crystal, space group, system, method, remark, result, lab value
PdBaO3, P6_3/mmc, -, HSE06, -, calculated band-gap energy 3.16 eV, -
ZnLi3, P-6m2, -, r²SCAN, -, "DOS near EF (about ±0.2 eV) 0.348 states/eV per atom; average Fermi velocity 8.989 10⁵ m/s; Drude ħω_p (rms average over x, y and z) 7.276 eV; ab-plane unscreened plasma frequency 7.668 eV; ħω_p,c 6.421 eV; ρ × λ (directional average) 9.492 10⁻¹⁶ Ω m²", -
InMg9Si2, P4/mmm, -, SG4, -, volume per atom 19.9 A^3/atom, -
NiRhMg4, I422, -, LDA, -, E_f -0.28 eV/atom, -
PbGeO4, Pnc2, -, HSE06, -, calculated direct band gap 1.648 eV, -
PtAl3Mo4, Fmm2, -, HSE06, -, DOS near EF (about ±0.2 eV) 0.375 states/eV per atom, -
LiZn2GaSe4, I-42m, -, PBEsol, -, "wavenumber of the lowest-lying optical phonon at the Brillouin zone centre (negative if imaginary) 68.24 cm⁻¹; relative permittivity εr (electronic contribution, averaged over directions) 6.744; polarization-averaged long-wavelength refractive index 2.597", -
AlGaPSb, P222_1, -, PBEsol, -, bulk modulus B 66 GPa, -
BiMgRb, P4/nmm, -, PBEsol, -, volume per atom 35.1 A^3/atom, -
KF2, I4/mmm, -, HSE06, "doubtful: the average over energy may be far from the value at the Fermi level itself, and can even change the other way", DOS near EF (about ±0.4 eV) 0.824 states/eV per atom, -
InPS3Se, P1, +3% uniaxial strain along [001], r²SCAN, -, "wavenumber of the lowest-lying optical phonon at the Brillouin zone centre (negative if imaginary) 63.48 cm⁻¹; relative permittivity εr (electronic contribution, averaged over directions) 5.355; polarization-averaged long-wavelength refractive index 2.314", -
KRbPo, I-4m2, -, r2SCAN+D3(BJ)-ATM, -, calculated band-gap energy 1.98 eV, -
VPbAsO6, P312, -, PBEsol, -, volume per atom 12.7 A^3/atom, -
CuZrHf2N, P4/mmm, -, r²SCAN, -, E_f -0.76 eV/atom, -
InPd, R-3m, -, HSE06, -, DOS near EF (about ±0.2 eV) 0.332 states/eV per atom; average Fermi velocity 9.962 10⁵ m/s; structural energy difference relative to the P213 form 157.8 meV per atom, -
Mg2BaO3, Immm, -, HSE06, -, volume per atom 13.2 A^3/atom, -
Cu3Cd3S2Se4, P-3m1, -, HSE06, -, E_f -0.30 eV/atom, -
Zn2PtCa, P4/mmm, -, r²SCAN, -, E_f -0.37 eV/atom, -
SnLa2MgO6, R-3, "+2.4% uniaxial strain along [0001], other dimensions held", HSE06, -, calculated band-gap energy 5.85 eV, -
NiK2F2Br2, C2/m, -, PBEsol+U, -, largest local magnetic moment (spin contribution) 1.710 Bohr magnetons, -
MnFe2Pt, I4/mmm, on the lattice of MnFe2Ni, r²SCAN, doubtful: it relaxed to a cell whose proportions differ from the given one's by over 8%, wavenumber of the lowest-lying optical phonon at the Brillouin zone centre (negative if imaginary) 164.3 cm⁻¹, -
In4Al2PBi5, P3m1, -, PBEsol, -, E_f 0.10 eV/atom, -
TiAl2Si, I-4m2, on the lattice of ZrAl2Si, r²SCAN, -, average distance from each atom to its closest neighbor 2.756 Å; average distance from the Ti site to its 12 nearest neighbors 2.859 Å, -
TaZrLaO6, P4_2nm, -, EV93, -, direction-averaged hole mass mh (harmonic mean) 4.190 m_0, -
Al3NiCoIrZr3, P-6, -, HSE06, doubtful: it relaxed to a cell whose proportions differ from the given one's by over 8%, DOS near EF (about ±0.2 eV) 0.212 states/eV per atom, -
CuRuTi2, Fm-3m, -, r2SCAN+rVV10, -, volume per atom 14.2 A^3/atom, -
MgCs2H4, I4/mmm, +0.8% uniaxial strain along [100], r²SCAN, -, wavenumber of the lowest-lying optical phonon at the Brillouin zone centre (negative if imaginary) 61.12 cm⁻¹, -
Ga3In2P2Sb3, R3m, -, TM, doubtful: it includes the strain energy of another functional's geometry, E_f -0.07 eV/atom, -
Zn2Be2CdSe5, R3m, -, SevenNet-l3i5 (machine-learned potential), -, wavenumber of the lowest-lying optical phonon at the Brillouin zone centre (negative if imaginary) 31.51 cm⁻¹, -
potassium lanthanum sulfide, R-3m, +3% uniaxial strain along [1-100], PBEsol, -, volume per atom 28.6 A^3/atom, "unstrained KLaS2 (R-3m): volume 28.79 Å³/atom (300 K, diffraction)"
GaIn3As3Sb, Pm, +1.5% uniaxial strain along [001], HSE06, -, volume per atom 28.9 A^3/atom, -
ScCs2O6Cl, Fm-3m, -, MACE-MPA-0 (machine-learned potential), -, E_f -0.74 eV/atom, -